BaAlSiH [Cm] / PBEsol (remark: doubtful) / cell volume per atom 20.3 Å3/atom
ZnAl2O4 spinel [Fd-3m] / HSE06@PBE / calculated minimum direct band gap 5.952 eV
B$_3$InN$_4$ [P$\bar{4}$3m] / GFN1-xTB (tight binding) / hole eff. mass (directional harmonic avg.) 1.076 m0 / Hill-averaged shear modulus G$_H$ 123.6 GPa / Young's modulus (Voigt–Reuss–Hill average) 318.3 GPa / single-crystal elastic constant C11 382.3 GPa / single-crystal elastic constant C12 182.7 GPa
Al$_2$CuIr [P4/mmm] / PBEsol / formation enthalpy -0.57 eV per atom
GaN$_3$ScY [P3m1], -1.5% biaxial strain in the (0001) plane / LDA / calculated bandgap 0.64 eV
hexagonal La$_2$O$_3$ [P$\bar{3}$m1], at 4 GPa / vdW-DF-cx / cell volume per atom 15.7 Å3/atom; vs observed: La2O3 (Ia-3) at ambient pressure: volume = 18.62 Å³/atom (diffraction)
AlHSiSr [P3m1] / PET-OMAD-S (machine-learned potential) / bulk modulus B$_0$ 52 GPa
CdPb3F8 [Pm-3m] / HSE06@PBE / calculated bandgap 5.60 eV
AlB2-type B$_2$Hf [P6/mmm] / LDA / cell volume per atom 9.6 Å3/atom; vs observed: volume = 9.90 Å³/atom (diffraction)
TaMoN2 [Pmm2] / PET-OMat-S (machine-learned potential) / formation enthalpy -0.83 eV per atom
rock-salt CTa, at 2 GPa / PBEsol / a-axis length 4.430 Å / density ρ 14.74 g/cm³ / average distance from each atom to its closest neighbor 2.215 Å / shortest Ta–neighbor distance in the first coordination shell 2.215 Å / first-shell Ta bond distance (max.) 2.215 Å / relative volume change -0.571 %; vs observed: CTa (cubic, Fm-3m) at ambient pressure: density = 14.5 g/cm³ (293 K); CTa (face-centred cubic, Fm-3m) at ambient pressure: a = 4.455 Å
rock-salt BrLi / PBEsol / Hill-averaged shear modulus G$_H$ 19.18 GPa / Young's modulus (Voigt–Reuss–Hill average) 47.14 GPa / single-crystal elastic constant C11 53.18 GPa / single-crystal elastic constant C12 16.95 GPa / single-crystal elastic constant C44 19.92 GPa; vs observed: shear modulus = 15.02 GPa (NaCl structure, polycrystal, 298 K, Voigt-Reuss-Hill average of single-crystal constants, from single-crystal elastic constants), Young's modulus = 37.67 GPa (NaCl structure, polycrystal, 298 K, Voigt-Reuss-Hill average of single-crystal constants, from single-crystal elastic constants), C11 = 39.4 GPa (300 K), C12 = 18.8 GPa (single crystal, 298 K), C44 = 19.1 GPa (single crystal, 298 K)
BGaNP [P3m1], -3% biaxial strain in the (0001) plane / r2SCAN / calculated bandgap 0.75 eV
brucite-type CdH$_2$O$_2$, -2.4% biaxial strain in the (0001) plane / r2SCAN+D3(BJ) / cell volume per atom 9.5 Å3/atom; vs observed: unstrained CdH2O2 (Cm): volume = 9.85 Å³/atom (diffraction)
Ruddlesden-Popper Ba$_2$O$_4$Sn, +0.8% uniaxial strain along [001] / PBEsol / a-axis length 4.144 Å / cell parameter along the c axis 13.27 Å / density ρ 6.668 g/cm³ / average distance from each atom to its closest neighbor 2.229 Å / shortest Sn–neighbor distance in the first coordination shell 2.072 Å / first-shell Sn bond distance (max.) 2.081 Å; vs observed: Ba2O4Sn (I4/mmm): density = 6.4 g/cm³ (nanostructure, experimental, nanocrystalline powder, hydrostatic in toluene); unstrained Ba2O4Sn (I4/mmm): a = 4.146, c = 13.29 Å (powder X-ray diffraction)
zinc-blende CdS [F-43m], -0.75% biaxial strain in the (111) plane / PBEsol / cell volume per atom 24.6 Å3/atom; vs observed: unstrained CdS (F-43m): volume = 24.81 Å³/atom (diffraction)